DFT results

formula, symmetry, system, measured, method, result
cubic FeCo2O4, "Fd-3m, no. 227", -, -, PBE, electronic DOS in a window of about ±0.4 eV centered on the Fermi energy 0.491 states/eV per atom; spin polarization ratio near the Fermi energy -82.45 %; largest local magnetic moment (spin contribution) 3.193 Bohr magnetons
orthorhombic PtGe, -, -, formation enthalpy = -90.79 kJ/mol (direct synthesis calorimetry), LDA, formation energy from the elements -0.51 eV atom⁻¹
(10-10)-oriented trigonal Ni2In3 surface, "P-3m1, no. 164", 3.8-Å-thick slab, -, PBE, work function φ 4.13 eV
monoclinic NbSnS2Se2, "P2/m, no. 10", -, -, PBE+D3(BJ), electronic DOS in a window of about ±0.4 eV centered on the Fermi energy 0.383 states/eV per atom
(010)-oriented orthorhombic GaNbO4 surface, "Cmmm, no. 65", 10.0-Å-thick slab, -, HSE06@PBE, E_vac − E_VBM 8.43 eV
(10-10)-oriented B4 MgO surface, -, 14.3-Å-thick slab, "MgO (rocksalt, Fm-3m): electron affinity = 0.85 eV (300 K)", PW91, CBM depth below vacuum 2.51 eV
monoclinic Ni5Cu, "Cm, no. 8", -, -, MACE-MPA-0 (machine-learned potential), bulk elastic modulus 180 GPa
WMoSe2Te2, Cm, "sheet, 1 layer", -, vdW-DF-C09, CBM depth below vacuum 3.72 eV